At the DFT-PBE level, PdNi7Si8 [#6] (biaxially strained by -1% in the (010) plane) shows a cell volume per atom of 12.5 Å^3/atom.
According to PET-OMat-S (machine-learned potential), FeMnO3 [#148] has a cell volume per atom of 10.7 Å^3/atom.
At the DFT-PBE level, GaAlS3 [#12] shows a cell volume per atom of 19.6 Å^3/atom.
At the DFT-r2SCAN level, Al3NP2 [I-4m2] shows a cell volume per atom of 16.5 Å^3/atom.
At the AM05 level, SrZn2P2 [P-3m1] shows a cell volume per atom of 20.0 Å^3/atom.
At the DFT (LDA) level, vacancy-ordered double perovskite Cs2SnCl6 [Fm-3m] shows a cell volume per atom of 27.6 Å^3/atom. When Cs2SnCl6 (Fm-3m) is measured, the volume is 30.78 Å³/atom (diffraction).
According to DFT-PBE, Cs2Te [P63/mmc] has a cell volume per atom of 50.7 Å^3/atom.
According to r2SCAN+D3(BJ), ZrCl4 [P2/c] (at 3 GPa) has a cell volume per atom of 23.8 Å^3/atom. Measurements on ZrCl4 (P2/c) at ambient pressure find a volume of 27.82 Å³/atom (diffraction).
At the DFT-PBE level, CSiO4 [#65] shows a cell volume per atom of 8.3 Å^3/atom.
According to DFT-PBEsol, WSeO6 [P21] has a cell volume per atom of 13.1 Å^3/atom.
According to PBE+D3(BJ), AlB3N4 [#25] has a cell volume per atom of 9.9 Å^3/atom.
At the DFT (LDA) level, MoC [#156] shows a cell volume per atom of 11.4 Å^3/atom.
At the PET-OMat-S+D3(BJ) (machine-learned potential) level, alpha-AlAsO4 shows a cell volume per atom of 13.8 Å^3/atom. When it is measured, the volume is 13.63 Å³/atom (293 K, diffraction).
According to DFT-r2SCAN, NaLaZr2O6 [#123] (at 4 gigapascals) has a cell volume per atom of 13.6 Å^3/atom.
According to DFT-PBE, zircon-type LuVO4 (+1.5% strain applied along the [001] axis) has a cell volume per atom of 13.2 Å^3/atom. Measurements on unstrained LuVO4 (I41/amd) find a volume of 12.80 Å³/atom (298 K, diffraction).
According to optB88-vdW, W2Mo2SeTe7 [#156] (biaxially strained by -1% in the (0001) plane) has a cell volume per atom of 26.1 Å^3/atom.
According to PET-MAD-S 1.6 (machine-learned potential), YAl4BN6 [#156] has a cell volume per atom of 10.8 Å^3/atom.
According to PET-OMAD-S (machine-learned potential), HfTiN2 [P4/mmm] has a cell volume per atom of 10.4 Å^3/atom.
According to DFT-PBE, Pb4HgSnS6 [#164] has a cell volume per atom of 25.7 Å^3/atom.
According to DFT-PBE, ordered Al0.5Ga0.5 [#123] (at 6 gigapascals) has a cell volume per atom of 16.2 Å^3/atom.
According to DFT-PBE, CuIn5S4Se4 [#35] has a cell volume per atom of 27.5 Å^3/atom.
According to DFT-PBE, Ag2CuAl2 [#71] has a cell volume per atom of 15.9 Å^3/atom.
At the DFT-PBEsol level, TaSbO5 [I4mm] shows a cell volume per atom of 18.5 Å^3/atom.
At the DFT-PBE level, RuSi [#194] (initially wurtzite) shows a cell volume per atom of 17.1 Å^3/atom.